DFT results

compound  space group  case  expt.  functional  remark  result
GeSn2S6  R-3  -  -  HSE06+D3(BJ)  -  C13 14.02 GPa; C33 40.00 GPa; C44 13.25 GPa; Poisson's ratio νH in the Hill approximation 0.234
half-Heusler MgCuSb  -  -  -  PBEsol  -  lowest zone-centre optic mode frequency (negative when imaginary) 166.4 cm^-1
rhombohedral ZnZr₂N  R3m, #160  -  -  PBEsol  -  C13 82.22 GPa; C33 213.5 GPa; C44 55.20 GPa; direction-averaged ωp 3.733 eV; ωp (basal plane) 3.937 eV; unscreened plasma frequency along c 3.289 eV
ScTiAu4Al2  P4/mmm  -  -  MACE-MPA-0 (machine-learned potential)  without LO-TO splitting  maximum zone-center phonon frequency (no LO-TO splitting) 244 cm^-1
tetragonal MgBeGe₂P₄  I4̄, #82  under biaxial strain of -2% in the (110) plane  -  r2SCAN  -  theoretical Eg^dir 1.282 eV
orthorhombic InAlAsSb  Pmm2, #25  -  -  PBEsol  -  theoretical VBM–CBM gap 0.18 eV
Al5In3  Amm2  -  -  PBEsol  -  average distance between In and its 12 nearest neighbours 3.260 Å
1T-tantalum disulfide  P3̄m1, #164  [112̄0] axis strained uniaxially by +1.2%  -  HSE06+D3(BJ)  -  density of states within about 0.2 eV of the Fermi energy 0.410 states/eV per atom; average Fermi velocity 6.357 10⁵ m/s; E_strain 1.469 meV per atom; stress along the uniaxial loading direction (positive for tension) 2.306 GPa
cubic TaNbAl₄  F4̄3m, #216  fixed ZrNbAl₄ cell  -  PBEsol  -  density of states within about 0.2 eV of the Fermi energy 0.705 states/eV per atom; direction-averaged ωp 4.847 eV; product of resistivity and electron mean free path, averaged over directions 10.62 10⁻¹⁶ Ω m²
monoclinic Sc₆IrRuPt₄  C2/m, #12  -  -  HSE06  -  theoretical VBM–CBM gap 0.00 eV
tetragonal AgHg₂GaTe₄  I4̄2m, #121  -  -  optPBE-vdW  -  average volume per atom 34.7 Å³ per atom
monoclinic Mg₂Cd₃Se₅  Cm, #8  -  -  RS-DDH  -  theoretical VBM–CBM gap 2.36 eV
alpha-Sr₂VO₄  -  under biaxial strain of +2.4% in the (100) plane  unstrained Sr2VO4 (tetragonal K2NiF4-type, I4/mmm): highest zone-centre phonon 612 cm⁻¹ (ceramic, 13 K, infrared reflectivity)  r2SCAN  without LO-TO splitting  maximum zone-center phonon frequency (no LO-TO splitting) 577 cm^-1
BaAgSn3  I4mm  -  -  TM  -  theoretical VBM–CBM gap 0.00 eV
orthorhombic MgVO₃  Cmcm, #63  under biaxial strain of +0.8% in the (100) plane  -  PBEsol+U  -  maximum atom-resolved spin moment 1.041 Bohr magnetons
tetragonal AlB₂N₂P  I4̄m2, #119  [001] axis strained uniaxially by +3%  -  MS2  -  average volume per atom 9.4 Å³ per atom
tetragonal SrScAs  P4/nmm, #129  -  -  HSE06  -  formation energy from the elements -1.00 eV per atom
monoclinic Ga₃AlAsSb₂P  Pm, #6  -  -  LDA  doubtful  directionally averaged hole effective mass (harmonic mean) 0.269 m0
monoclinic SrBiBO₄  C2/m, #12  -  -  PBEsol  -  compression modulus 69 GPa
cubic MgPtSi  F4̄3m, #216  -  -  PBEsol  without LO-TO splitting  maximum zone-center phonon frequency (no LO-TO splitting) 309 cm^-1
tetragonal WZnAl₂  I4̄m2, #119  under biaxial strain of +1% in the (001) plane  -  HSE06  -  E_strain 3.373 meV per atom; average in-plane normal stress (+ tensile, − compressive) 3.627 GPa
rhombohedral Zn₅S₂Se₂Te  R3m, #160  -  -  r2SCAN  -  theoretical Eg^dir 0.802 eV
orthorhombic MnInCd  Pmmm, #47  -  -  PBEsol  -  density of states within about 0.4 eV of the Fermi energy 0.769 states/eV per atom; G_VRH 36.85 GPa; VRH Young's modulus 92.04 GPa; Γ-point frequency of the computational cell's topmost phonon branch 238.4 cm^-1; maximum atom-resolved spin moment 3.123 Bohr magnetons; Poisson's ratio νH in the Hill approximation 0.249
trigonal HfZrO  P3m1, #156  -  -  r2SCAN  -  theoretical VBM–CBM gap 0.00 eV
orthorhombic SnSiO₄  Cmmm, #65  under biaxial strain of -4.5% in the (001) plane  -  LDA  -  average volume per atom 9.3 Å³ per atom
hexagonal ZrTaP  P6̄2m, #189  -  -  PBEsol  doubtful  electrical resistivity at 300 K 170.6 uOhm cm
LaScCN2O2  P3m1  on the lattice of LaYCN2O2  -  PBEsol  -  theoretical Eg^dir 3.002 eV
cubic Fe₃PdC  Pm3̄m, #221  -  -  MS-PBEl  -  average volume per atom 11.5 Å³ per atom
cubic LaCuSn  F4̄3m, #216  -  -  PET-OMAD-S (machine-learned potential)  -  compression modulus 71 GPa
Al5P3Sb2  R3m  -  -  PET-OMat-S (machine-learned potential)  without LO-TO splitting  maximum zone-center phonon frequency (no LO-TO splitting) 428 cm^-1
monoclinic Mg₂BeHgZn₂Te₆  C2, #5  [100]–[010] shear strain: +4.5%  -  HSE06  -  theoretical Eg^dir 1.947 eV
tetragonal Co₂Pt₈ZnCd  I4/mmm, #139  -  -  PBEsol  -  magnetic moment 0.45 Bohr magnetons per atom